Cd2GeI6 (space group No. 166) was studied in optB86b-vdW, where its average volume per atom equals 35.8 A^3/atom.

Ir2Ba2BBr2 (space group No. 139) was studied in r²SCAN+rVV10, where its average volume per atom equals 25.0 A^3/atom.

Within r2SCAN, B20 RhGe (space group No. 198) is found to have an average volume per atom of 14.8 A^3/atom. In experiments on RhGe (Pnma), the volume is 15.01 Å³/atom (diffraction).

CrAu2O6 (space group No. 68) was studied in r²SCAN+U, where its average volume per atom equals 13.9 A^3/atom.

Within r²SCAN+rVV10, RhLa (space group No. 63) is found to have an average volume per atom of 23.2 A^3/atom.

Within r2SCAN, La2Sb (space group No. 139) is found to have an average volume per atom of 33.0 A^3/atom. Experimentally, it has a volume of 32.32 Å³/atom (diffraction).

Ta2VB6 (space group P6/mmm) was studied in r2SCAN, where its average volume per atom equals 8.8 A^3/atom.

Within r²SCAN+D4, TiNF (space group No. 59) is found to have an average volume per atom of 11.5 A^3/atom.

Within r2SCAN, InNi6Sb (space group No. 123) is found to have an average volume per atom of 12.6 A^3/atom.

AlSr3P3 (space group No. 64) was studied in r2SCAN, where its average volume per atom equals 26.8 A^3/atom.

Within r2SCAN, In3Ni2 (space group No. 164) is found to have an average volume per atom of 17.6 A^3/atom. Experimentally, it has a volume of 17.65 Å³/atom (diffraction).

Within r2SCAN, Cu2Ni2Co (space group No. 139) is found to have an average volume per atom of 10.9 A^3/atom.

Within r2SCAN, CuAcTe2 (space group No. 14) is found to have an average volume per atom of 30.3 A^3/atom.

KBaPt4 (space group F-43m) was studied in r²SCAN+rVV10, where its average volume per atom equals 20.0 A^3/atom.

Within rev-vdW-DF2, PtTe2 (space group No. 164) is found to have an average volume per atom of 25.1 A^3/atom. Measurements on it find a volume of 24.43 Å³/atom (diffraction).

KSbO2 (space group No. 15) was studied in r2SCAN, where its average volume per atom equals 18.8 A^3/atom.

SnNiCe (space group No. 62) was studied in PBEsol, where its average volume per atom equals 20.3 A^3/atom. In experiments on it, the volume is 21.77 Å³/atom (diffraction).

Ca2IrGaC6 (space group R3m) was studied in r2SCAN, where its average volume per atom equals 13.8 A^3/atom.

Co2PrB2 (space group No. 139) was studied in r2SCAN, where its average volume per atom equals 12.9 A^3/atom.

Within r2SCAN, NbCuF6 (space group No. 12) is found to have an average volume per atom of 14.8 A^3/atom.

CuTmS2 (space group No. 156) was studied in r2SCAN, where its average volume per atom equals 19.6 A^3/atom. Experiment gives CuTmS2 (Pnma) a volume of 20.40 Å³/atom (diffraction).

Ir3CaP2 (space group No. 74) was studied in r2SCAN, where its average volume per atom equals 15.9 A^3/atom.

PbGaBaH (space group No. 156) was studied in r²SCAN+rVV10, where its average volume per atom equals 24.6 A^3/atom.

Within r2SCAN, HgCa26S27 (space group No. 225) is found to have an average volume per atom of 23.0 A^3/atom.

Within PBE, AuBa2Ge (space group No. 51) is found to have an average volume per atom of 34.1 A^3/atom.

Within r2SCAN, CuLaBaO4 (space group No. 129) is found to have an average volume per atom of 14.8 A^3/atom.

SnGaSrH (space group No. 156) was studied in r2SCAN, where its average volume per atom equals 22.1 A^3/atom. In the lab, it shows a volume of 22.59 Å³/atom (diffraction).

Within r2SCAN, VAs (space group No. 63) is found to have an average volume per atom of 16.4 A^3/atom.

LiSbO2 (space group No. 15) was studied in optB86b-vdW, where its average volume per atom equals 15.2 A^3/atom.

Ru3NaKAs3 (space group No. 99) was studied in r²SCAN+rVV10, where its average volume per atom equals 20.1 A^3/atom.

Within r2SCAN, Ni6Th3H (space group No. 155) is found to have an average volume per atom of 16.5 A^3/atom.

Within r²SCAN+U, MnK3O4 (space group No. 121) is found to have an average volume per atom of 18.3 A^3/atom.